DFT-r2SCAN run on Na3PdH5 (sodium palladium hydride) (space group P4/mbm, no. 127) finished: crystal density = 2.74 g/cm3, energy above the lowest-energy combination of other phases = 19 meV per atom, atomization energy per atom = 2.40 eV/atom
DFT-PBE run on chalcopyrite-type silver iron sulfide finished: mean atomic volume = 20.7 Å³ per atom; vs measured: volume = 20.62 Å³/atom (diffraction)
DFT-r2SCAN run on aluminum arsenate (space group C2221, no. 20) finished: crystal density = 3.03 g/cm3, energy above the lowest-energy combination of other phases = 12 meV per atom; vs measured: AlAsO4 (trigonal, P3121): density = 3.36 g/cm³ (293 K, X-ray density)
DFT-r2SCAN run on HMnN3Sr3 (space group P21/m, no. 11) finished: mean atomic volume = 16.4 Å³ per atom
r2SCAN+U run on Sr3Bi2Co2O9 (space group C2) finished: mean atomic volume = 14.9 Å³ per atom
DFT-r2SCAN run on NaCaMn2O4 (space group C2/m) (remark: the magnetic order is undecided) finished: magnetic moment per atom = 0.12 μB per atom
DD-r2SCANH with spin-orbit coupling run on bismuth oxyselenide (space group I4/mmm, no. 139) finished: theoretical band-gap energy = 1.00 eV
DFT-HSE06 run on cesium selenide (space group Fm-3m, no. 225) finished: ΔHf = -1.17 eV/atom